Simulation summary

[GGA-PBEsol] FeCo2 in C2/m, #12, (001) biaxial strain, ε = +1.5%: maximum first-shell Fe–neighbour separation r_max = 2.560 Å, strain along the (001) plane normal = -1.773 %
[GGA-PBEsol] L12 Ni3Pt in Pm-3m: stiffness matrix element C12 = 194.5 GPa, stiffness matrix element C44 = 141.7 GPa, largest single-site spin moment (m_max) = 0.680 μB, ν_VRH = 0.311, polycrystalline longitudinal sound velocity = 5.307 km s⁻¹, polycrystalline shear wave velocity = 2.779 km s⁻¹
[RPBE+D3] LiI in P63/mmc: V/N = 27 A^3/atom [experiment: LiI (Fm-3m): volume 27.00 Å³/atom (diffraction)]
[rSCAN] BeAl2P2S in P-6m2, #187: harmonic mean of the directional hole effective masses = 0.415 m₀
[PBE+D3(BJ)] RbBiO2 in R-3m (remark: doubtful: it includes the strain energy of another functional's geometry): ΔEf = -1.3 eV atom⁻¹
[GGA-PBEsol] B2 YZn in Pm-3m, #221, (111) biaxial strain, ε = +2%: calculated E_gap = 0.0 eV [experiment: unstrained YZn (Pm-3m): band gap 0 eV (a metal, no gap)]
[optB88-vdW] B2 ruthenium aluminide: V/N = 14 A^3/atom [experiment: volume 13.39 Å³/atom (diffraction)]
[GGA-PBEsol] GaSe, sheet: ionization potential = 5.9 eV
[GGA-PBE] Y2RhZn in P4/mmm, +3% biaxial strain in the (001) plane, other dimensions held: density of states within about 0.2 eV of the Fermi energy = 0.763 states/eV per atom, energy relative to the unstrained structure = 19.81 meV per atom, mean in-plane normal stress in the tension-positive convention = 4.823 GPa
[GFN1-xTB (tight binding)] ZrSSe in P3m1, #156, -2.4% [11-20] uniaxial strain (remark: doubtful: it relaxed to a cell whose proportions differ from the given one's by over 8%; without LO-TO splitting): highest optical phonon frequency at Γ = 255 cm⁻¹
[SevenNet-0 (machine-learned potential)] Si4GeSn3 in Cm, -3% biaxial strain in the (001) plane (remark: doubtful: it relaxed to a cell whose proportions differ from the given one's by over 8%): energy relative to the unstrained structure = 10.35 meV per atom, mean in-plane normal stress in the tension-positive convention = -2.169 GPa
[GGA-PBEsol] InGa4Sb5 in R3m, #160: V/N = 30 A^3/atom
[GGA-PBEsol] Sr2NbTiO6 in P4/mmm, #123, (001) biaxial strain, ε = -0.5%: strain along the (001) plane normal = 0.264 %
[GGA-PBE] reidite (zirconium silicate), (001) biaxial strain, ε = -0.5%: unit cell dimension a = 4.748 Å, cell length c = 10.67 Å, mass per unit volume = 5.061 g/cm³, mean distance to the closest neighbouring atom = 1.744 Å, shortest center-to-vertex distance in the O coordination polyhedron = 1.663 Å, maximum first-shell O–neighbour separation r_max = 1.663 Å [experiment: ZrSiO4 (scheelite, I41/a): a = 4.734, c = 10.481 Å (quenched from high pressure, X-ray diffraction); unstrained ZrSiO4 (scheelite type, I41/a): density 5.19 g/cm³]
[r2SCAN+D4] CuAu-type copper indium sulfide, P = 2 GPa: calculated E_gap = 0.5 eV [experiment: CuInS2 (I-42d) at ambient pressure: band gap 1.56 eV (powder, optical transmission)]
[PBE+U] LiGdGe2O6 in C2/c, #15: largest single-site spin moment (m_max) = 6.840 μB